Formula; Symmetry; System; Method; Result; observed
silver antimony disulfide (AgSbS2); Pnma, #62; at 300 K; r2SCAN+rVV10; "lattice component of thermal conductivity (κ_l) 0.79 W/(m·K); isotopically pure lattice thermal conductivity 0.80 W/(m·K); phonon thermal conductivity κ_ph in grains of size 100 nm 0.71 W/(m·K); phononic thermal diffusivity 0.47 mm²/s; volumetric specific heat at constant volume 1.68 MJ/(m³ K); anharmonic linewidth/frequency (heat-capacity-weighted, %) 8.0"; AgSbS2 (phase not stated): thermal conductivity = 0.5 W/(m K) (298 K)
ordered BaTe0.25Se0.75; Pmmm, #47; at 600 K; r2SCAN+rVV10; "κ_L,a 2.2 W/(m·K); κ_ph ∥ b 2.2 W/(m·K); LTC along the c-axis 2.1 W/(m·K)"; -
Fe3O2(PO4)2; P21/c, #14; at 600 K; r2SCAN+U; "κ_L,a 1.8 W/(m·K); κ_ph ∥ b 2.1 W/(m·K); LTC along the c-axis 1.8 W/(m·K)"; -
MgZn2CrN4; Pmn21, #31; at 300 K; r²SCAN; "κ_L,a 26 W/(m·K); κ_ph ∥ b 24 W/(m·K); LTC along the c-axis 26 W/(m·K)"; -
InAlO3; Pnma, #62; at 300 K; r²SCAN; "κ_L,a 7.0 W/(m·K); κ_ph ∥ b 6.6 W/(m·K); LTC along the c-axis 7.2 W/(m·K)"; -
Na3Y2ScSe6; C2/m, #12; at 300 K; r2SCAN+rVV10; "lattice component of thermal conductivity (κ_l) 3.4 W/(m·K); isotopically pure lattice thermal conductivity 3.5 W/(m·K); phonon thermal conductivity κ_ph in grains of size 100 nm 2.7 W/(m·K); phononic thermal diffusivity 2.1 mm²/s; volumetric specific heat at constant volume 1.63 MJ/(m³ K); anharmonic linewidth/frequency (heat-capacity-weighted, %) 1.6"; -
BiMnO(AsO4); P-1, #2; at 300 K; r2SCAN+U; "lattice component of thermal conductivity (κ_l) 3.0 W/(m·K); isotopically pure lattice thermal conductivity 3.0 W/(m·K); phonon thermal conductivity κ_ph in grains of size 100 nm 2.1 W/(m·K); phononic thermal diffusivity 1.3 mm²/s; volumetric specific heat at constant volume 2.30 MJ/(m³ K); anharmonic linewidth/frequency (heat-capacity-weighted, %) 2.8"; -
CdGaPS; R3m; at 600 K; r²SCAN; "κ_L,a 8.7 W/(m·K); κ_ph ∥ b 8.7 W/(m·K); LTC along the c-axis 6.7 W/(m·K)"; -
delafossite LuAgO2; R-3m; at 300 K; r²SCAN; "κ_L,a 12 W/(m·K); κ_ph ∥ b 12 W/(m·K); LTC along the c-axis 13 W/(m·K)"; -
RuSbAs; Pmn21, #31; at 600 K; r²SCAN; "κ_L,a 13 W/(m·K); κ_ph ∥ b 10 W/(m·K); LTC along the c-axis 11 W/(m·K)"; -
orthorhombic lithium gallium sulfide; -; at 300 K; r²SCAN; "κ_L,a 12 W/(m·K); κ_ph ∥ b 11 W/(m·K); LTC along the c-axis 14 W/(m·K)"; thermal conductivity = 10.06 W/(m K) (along c, 296.6 K, laser flash)
strontium orthoplumbate (Sr2PbO4); Pbam, #55; at 600 K; r²SCAN; "κ_L,a 2.9 W/(m·K); κ_ph ∥ b 3.0 W/(m·K); LTC along the c-axis 4.2 W/(m·K)"; -
Mg2CrN3; Cmc21, #36; at 300 K; r²SCAN; "κ_L,a 24 W/(m·K); κ_ph ∥ b 27 W/(m·K); LTC along the c-axis 28 W/(m·K)"; -
CuRuTeO6; C2/c, #15; at 600 K; r²SCAN; "κ_L,a 3.0 W/(m·K); κ_ph ∥ b 3.1 W/(m·K); LTC along the c-axis 1.8 W/(m·K)"; -
Ba2ZrSe2S2; I4/mmm, #139; at 300 K; r2SCAN+rVV10; "lattice component of thermal conductivity (κ_l) 2.3 W/(m·K); isotopically pure lattice thermal conductivity 2.3 W/(m·K); phonon thermal conductivity κ_ph in grains of size 100 nm 1.9 W/(m·K); phononic thermal diffusivity 1.7 mm²/s; volumetric specific heat at constant volume 1.36 MJ/(m³ K); anharmonic linewidth/frequency (heat-capacity-weighted, %) 4.2"; -
BaCa2V2O8; R-3; at 600 K; r²SCAN; "κ_L,a 1.3 W/(m·K); κ_ph ∥ b 1.3 W/(m·K); LTC along the c-axis 1.6 W/(m·K)"; -
CaPd(CO3)2; R-3; at 600 K; r²SCAN; "κ_L,a 2.8 W/(m·K); κ_ph ∥ b 2.8 W/(m·K); LTC along the c-axis 2.4 W/(m·K)"; -
sulvanite Cu3VS4; -; at 300 K; r²SCAN; "lattice component of thermal conductivity (κ_l) 8.6 W/(m·K); isotopically pure lattice thermal conductivity 8.7 W/(m·K); phonon thermal conductivity κ_ph in grains of size 100 nm 3.6 W/(m·K); phononic thermal diffusivity 4.6 mm²/s; volumetric specific heat at constant volume 1.88 MJ/(m³ K); anharmonic linewidth/frequency (heat-capacity-weighted, %) 1.7"; -
Mg2Rh3O8; C2/m, #12; at 600 K; r²SCAN; "κ_L,a 3.1 W/(m·K); κ_ph ∥ b 5.3 W/(m·K); LTC along the c-axis 6.0 W/(m·K)"; -
BaTb2O4; Pnma, #62; at 600 K; r²SCAN; "κ_L,a 2.2 W/(m·K); κ_ph ∥ b 4.2 W/(m·K); LTC along the c-axis 1.9 W/(m·K)"; -
Mg6ZnCoO8; P4/mmm, #123; at 600 K; r2SCAN+U; "κ_L,a 12 W/(m·K); κ_ph ∥ b 12 W/(m·K); LTC along the c-axis 9.7 W/(m·K)"; -
Gd3(BO3)2F3; C2/c, #15; at 600 K; r²SCAN; "lattice component of thermal conductivity (κ_l) 1.3 W/(m·K); isotopically pure lattice thermal conductivity 1.3 W/(m·K); phonon thermal conductivity κ_ph in grains of size 100 nm 1.2 W/(m·K); phononic thermal diffusivity 0.40 mm²/s; volumetric specific heat at constant volume 3.18 MJ/(m³ K); anharmonic linewidth/frequency (heat-capacity-weighted, %) 6.9"; -
Na2MnCl4; Pbam, #55; at 300 K; r2SCAN+U; "lattice component of thermal conductivity (κ_l) 1.1 W/(m·K); isotopically pure lattice thermal conductivity 1.1 W/(m·K); phonon thermal conductivity κ_ph in grains of size 100 nm 1.0 W/(m·K); phononic thermal diffusivity 0.65 mm²/s; volumetric specific heat at constant volume 1.75 MJ/(m³ K); anharmonic linewidth/frequency (heat-capacity-weighted, %) 7.2"; -
brannerite-type cobalt(II) metavanadate; -; at 600 K; r2SCAN+U; "κ_L,a 2.4 W/(m·K); κ_ph ∥ b 4.1 W/(m·K); LTC along the c-axis 2.4 W/(m·K)"; -